Calculated properties

Within PBEsol, tetragonal potassium hexafluoroantimonate [P42/mcm, #132] is found to have a length of lattice vector a of 5.246 angstrom, a c-axis lattice parameter of 9.818 angstrom, a density of 3.378 g/cc, a mean distance to the closest neighbouring atom of 1.995 angstrom, a shortest bond length from Sb to its first coordination sphere of 1.905 angstrom and a maximum distance from Sb to its first-shell neighbors of 1.913 angstrom. As measured, it has a = 5.16, c = 10.07 Å (single crystal, single-crystal X-ray diffraction). As measured, KSbF6 (cubic, Ia-3) has a density of 3.457 g/cm³.